According to GW (G0W0@PBE), ScInGa2O6 in R3 (+1.5% biaxial strain in the (0001) plane) has a calculated E_g^dir of 4.243 eV.

At the PET-OMat-S (machine-learned potential) level, beta-germanium nitride ((0001) in-plane biaxial strain of -1%) shows a V/N of 12.5 Å³/atom.

At the PBEsol level, As2 In7 P5 in C2 (C2 ordering, 48% unlike pairs) shows a formation energy from the elements of -0.20 eV per atom.

At the PBE level, Hf1 S4 Sn1 in Cmmm (under an applied pressure of 1 GPa) shows a density of electronic states g(E) within roughly 0.2 eV on either side of the Fermi level of 0.071 states/eV per atom.

According to RPBE+D3, ordered AlP0.75As0.25 in Cm (remark: doubtful) has an electron band mass of 0.33 m₀.

At the MACE-MPA-0 (machine-learned potential) level, ordered GdGa0.5Al0.5O3 in R3 shows a compression modulus of 158 GPa.

According to r²SCAN+rVV10, WSeTe in P3m1 (at 2 GPa) has a total DOS at the Fermi energy of 0.251 states/eV per atom and an average Fermi velocity of 3.715 10⁵ m/s.

At the MEAM (force field) level, hcp palladium (+6.75% [1-100]/[0001] shear strain) shows a total energy per atom referenced to zero strain of 8.396 meV atom⁻¹ and a tangential stress of 2.728 GPa.

At the PBE level, Ag5 Cu1 Sn2 in Pmm2 shows a V/N of 18.7 Å³/atom.

According to PBE, Ga1 N2 Y1 in R-3m (remark: doubtful: the cell is unstable against strain in DFT) has a C11 of 295.4 GPa, a C12 of 133.9 GPa, a C13 of 85.86 GPa, a C33 of 325.3 GPa and a C44 of 53.15 GPa.

At the PBE level, ordered TaAs0.5P0.5 in P-6m2 (uniaxial strain ε = +3% along [11-20]) shows a V/N of 16.9 Å³/atom.

According to PET-OMat-S (machine-learned potential), ordered AlAs0.875Sb0.125 in Pm ((001) in-plane biaxial strain of +1%) has a total energy per atom referenced to zero strain of 1.829 meV atom⁻¹ and a direction-averaged in-plane stress σ_ip (positive for tension) of 1.188 GPa.

At the MACE-MPA-0 (machine-learned potential) level, Pb2HfTiO6 in Pmm2 shows a formation energy from the elements of -2.59 eV per atom.

At the HSE06@PBE level, ordered Sn0.2Si0.8C in P3m1 (uniaxial strain ε = +2% along [1-100]) shows a calculated E_g^dir of 3.452 eV.

At the PET-OMAD-S+D3(BJ) (machine-learned potential) level, C2 Nb1 Sb1 in P63mc (under an applied pressure of 1 GPa) shows a V/N of 16.6 Å³/atom.

At the PBEsol level, Cd1 O3 S1 Zn3 in Pm ((001) in-plane biaxial strain of +1.5%) shows a V/N of 14.9 Å³/atom.

At the PBEsol level, ordered In0.25Ga0.75P0.75As0.25 in P3m1 shows an a of 3.948 Å, a lattice parameter c of 13.05 Å, a mass density of 4.637 g/cc and an avg. NN distance r_NN of 2.393 Å.

At the PBE level, ordered Hf0.5Zr0.5N in P2/m shows a mass density of 10.39 g/cc and an avg. NN distance r_NN of 2.282 Å.

At the r2SCAN level, ordered Ga0.75Al0.25P in Cm shows a m_h* (harmonic average over directions) of 0.258 m₀.

At the PET-MAD-S 1.6+D3(BJ) (machine-learned potential) level, Cd4TeS3 in P-43m (+0.8% uniaxial strain along [111]) (remark: without LO-TO splitting) shows a highest Γ-point phonon frequency of 272 cm^-1.

At the PBEsol+D3(BJ) level, CsSrCl3 in Cmcm (remark: doubtful: it relaxed to a cell whose proportions differ from the given one's by over 8%) shows an electron band mass of 0.66 m₀.

According to PET-OMat-S (machine-learned potential), marcasite-type osmium diantimonide has a V/N of 22.1 Å³/atom. As measured, it has a volume of 20.95 Å³/atom (diffraction).

According to PBE, Co4GeSi3 in R3 has an a of 6.322 Å, a lattice parameter c of 7.803 Å, a mass density of 7.241 g/cc, an avg. NN distance r_NN of 2.332 Å, a d_min(Si–first shell) of 2.319 Å and a longest Si bond length in the first coordination shell of 2.800 Å.

According to PBEsol, Co3 Ni1 Si8 in Cmmm (uniaxial strain ε = -2% along [010]) has a longest Co bond length in the first coordination shell of 2.304 Å and a ⟨ε_⊥⟩ of 0.759 %.

At the PBE level, ThCr2Si2-type PrCo2Si2 shows a net magnetic moment μ of 0.39 μ_B/atom.

At the PBE level, Al8 Cu1 Rh2 Ti1 in Cmmm (uniaxial strain ε = +1.5% along [001]) shows an a of 5.440 Å, a unit cell dimension b of 8.879 Å, a lattice parameter c of 8.948 Å, a mass density of 4.096 g/cc, an avg. NN distance r_NN of 2.601 Å and a d_min(Rh–first shell) of 2.599 Å.

According to PBE, a sheet of Zr2S2SeTe has a work function Φ of 4.97 eV.

At the PBEsol level, Gd1 Hg1 Tl1 in P63/mmc shows a highest spin magnetic moment among all atomic sites of 7.537 μB.

At the vdW-DF2 level, Li2CdZnF6 in R3 (-1.5% biaxial strain in the (11-20) plane) shows an electron band mass of 0.52 m₀.

According to PBEsol, rutile magnesium fluoride in P42/mnm (remark: without LO-TO splitting) has a highest Γ-point phonon frequency of 507 cm^-1. As measured, MgF2 (P42/mnm) has a highest zone-centre phonon of 515 cm⁻¹ (polarized Raman scattering at room temperature).

At the r2SCAN level, a 2D form of S4 Se2 Ta3 shows a calculated VBM–CBM gap of 0.00 eV.

At the PBEsol level, ordered Y3Sc0.5Ga0.5N4 in P2/m ((001) in-plane biaxial strain of -1.2%) shows a total energy per atom referenced to zero strain of 4.810 meV atom⁻¹ and a direction-averaged in-plane stress σ_ip (positive for tension) of -4.832 GPa.